Calculated properties

PtS2 (P63mc) | HSE06 hybrid DFT | calculated minimum direct band gap: 1.927 eV | directional harmonic mean hole mass ⟨1/mh*⟩⁻¹: 1.348 m_e
Zr₂N₂O (I4/mmm), +1% isotropic strain within the (100) plane | evGW0@r2SCAN | calculated minimum direct band gap: 3.166 eV
BiSb₃S₂Se₂Te₂ (Pm), ε_[100] = -3.6%, uniaxial | PBEsol+D3(BJ) | calculated minimum direct band gap: 0.273 eV
ScGe₂SbTe₅ (P3m1), +1% isotropic strain within the (0001) plane | evGW0@PBEsol | calculated minimum direct band gap: 0.669 eV
Cd₂Mg₂SeTe₃ (P3m1) | r2SCAN meta-GGA | calculated minimum direct band gap: 1.734 eV
HfSn₄Se₁₀ (P3̄m1), -0.75% isotropic strain within the (0001) plane | rev-vdW-DF2 | calculated minimum direct band gap: 0.734 eV
C₈H₄N₂S₂ (P2₁/c) | DD-r2SCANH | calculated minimum direct band gap: 5.089 eV
In₃GaSb₄ (I4̄2m) | HSE06 hybrid DFT | calculated minimum direct band gap: 0.320 eV
CdSnO₂ (Pmn2₁), ε_[010] = +0.75%, uniaxial | HSE06@PBE | calculated minimum direct band gap: 1.617 eV
orthorhombic tantalum(V) nitride, -0.5% isotropic strain within the (100) plane | HSE06 hybrid DFT | calculated minimum direct band gap: 2.425 eV
Ba₂CdH₆ (I4/mmm) | HSE06 hybrid DFT | calculated minimum direct band gap: 3.427 eV
LiVPtCd (F4̄3m) | DFT (PBEsol) | calculated minimum direct band gap: 0.489 eV
hexagonal molybdenum ditelluride, +4.5% [112̄0]/[0001] shear strain | DD-r2SCANH | calculated minimum direct band gap: 1.308 eV; vs measured: unstrained MoTe2 (P63/mmc): smallest direct gap = 1.06 eV (spectroscopic ellipsometry)
C₃H₅N₅ (P2₁/c), at 4 GPa | mTASK | calculated minimum direct band gap: 4.450 eV
InYAl2N4 (P3m1), +3% biaxial strain in the (0001) plane | evGW@r2SCAN | calculated minimum direct band gap: 2.619 eV
YAuO₂ (P6₃/mmc), ε_[112̄0] = +3%, uniaxial | AM05 | calculated minimum direct band gap: 2.753 eV